Computed values

Formula  Symmetry  System  Functional  Mean atomic volume [Å3/atom]  observed
LiNbO3  R-3  R3 order with 57% unlike pairs  SevenNet-0 (machine-learned potential)  15.1  LiNbO3 (R3c): volume 10.62 Å³/atom (300 K, diffraction)